Computed values

TiCo<sub>2</sub>Al<sub>2</sub> (space group I4/mmm, tetragonal), P = 2 GPa by GGA-PBEsol → atomic volume 12.8 Å3/atom
SnPbHf<sub>2</sub>O<sub>6</sub> (space group R3m, rhombohedral) by revTPSS → conduction-band effective mass 0.36 m_e
NaRbTe (space group P-62m, hexagonal) by DD-RSH-CAM → calculated minimum direct energy gap 2.163 eV
NaO (space group P63/mmc), at 1.5 GPa by LC-ωPBE → calculated minimum direct energy gap 9.846 eV
calcium metatantalate (CaTa<sub>2</sub>O<sub>6</sub>) (space group C2/m, monoclinic) by GGA-PBEsol → conduction-band effective mass 1.19 m_e
CdSrICl<sub>3</sub> (space group R3m, rhombohedral) by optB88-vdW → elastic stiffness constant C<sub>13</sub> 15.09 GPa, elastic stiffness constant C<sub>33</sub> 21.81 GPa, elastic stiffness constant C<sub>44</sub> 7.21 GPa, VRH Poisson's ratio 0.351, polycrystalline longitudinal sound velocity 2.800 km/s, polycrystalline transverse sound velocity 1.341 km/s
ordered Zr<sub>2</sub>Se<sub>0.75</sub>S<sub>0.25</sub> (space group Imm2, orthorhombic) by r²SCAN → formation energy per atom -1.08 eV atom⁻¹
BaYAgSe3 (space group Cmcm) by GGA-PBEsol → atomic volume 25.9 Å3/atom [lab value: volume 26.36 Å³/atom (diffraction)]
rubidium hexafluorotantalate(V) (RbTaF<sub>6</sub>) (space group Fm-3m, cubic) by GGA-PBEsol → Hill shear modulus 4.74 GPa, modulus of elasticity (Hill average) 12.80 GPa, elastic stiffness constant C<sub>11</sub> 37.67 GPa, elastic stiffness constant C<sub>12</sub> 2.63 GPa, elastic stiffness constant C<sub>44</sub> 1.12 GPa
SrSnZnSb<sub>2</sub> (space group Cmc2<sub>1</sub>, orthorhombic) by r²SCAN (remark: doubtful: it relaxed to a cell whose proportions differ from the given one's by over 8%) → lowest optical phonon frequency at Γ (imaginary shown as negative) 40.24 1/cm
RbVN<sub>2</sub> (space group Fd-3m, cubic) by PBEsol+SOC → calculated E<sub>gap</sub> 0.57 eV
ReO3-type scandium(III) fluoride by r2SCAN+D3(BJ)-ATM → highest Gamma-point phonon wavenumber of the calculated cell 656.6 1/cm